Formula; Space group; Case; Functional; Result; experiment
ReK2H9; P-62m; structure from r2SCAN relaxation; PBEsol+DMFT at 600 K with a fixed double counting, paramagnetic; theoretical band gap 5.10 eV; -
LiH3Se2O6; Pc; structure from r2SCAN relaxation; r2SCAN0; theoretical least direct gap 6.97 eV; optical gap = 4.9 eV (single crystal, 293 K, optical absorption edge)
rutile-type CoF2; -; -; PBE+U; "elastic constant C33 182 GPa; elastic constant C44 35.0 GPa; elastic constant C66 77.2 GPa"; -
Hg3AsS4Br; P6_3mc; -; DFT-PBEsol; formation energy -0.24 eV per atom; -
Ni3P; I-4; -; DFT-PBEsol; "elastic constant C33 313 GPa; elastic constant C44 68.1 GPa; elastic constant C66 85.4 GPa"; -
Fe3Y; R-3m; -; vdW-DF-cx; volume 14.4 Å³ per atom; -
rocksalt ZrC; -; -; HSE06+D3; volume 12.5 Å³ per atom; volume = 12.98 Å³/atom (298 K, diffraction)
CuN3; I4_1/a; -; r2SCAN+D4; volume 11.7 Å³ per atom; -
PbCrO4; P21/c; -; r2SCAN+rVV10; formation energy -1.80 eV per atom; formation enthalpy = -930.9 kJ/mol (298.15 K)
Ga2SrS4; Fddd; structure from r2SCAN relaxation; HISS; theoretical band gap 4.44 eV; band gap = 4.4 eV (orthorhombic)
alpha-Li3BO3; -; -; r2SCAN+D3; formation energy -2.46 eV per atom; -
dwornikite (NiSO4·H2O); -; -; revPBE, Reuss's bound, as under hydrostatic pressure; bulk modulus 49 GPa; bulk modulus = 60 GPa (monoclinic kieserite type (alpha), high-pressure crystallography)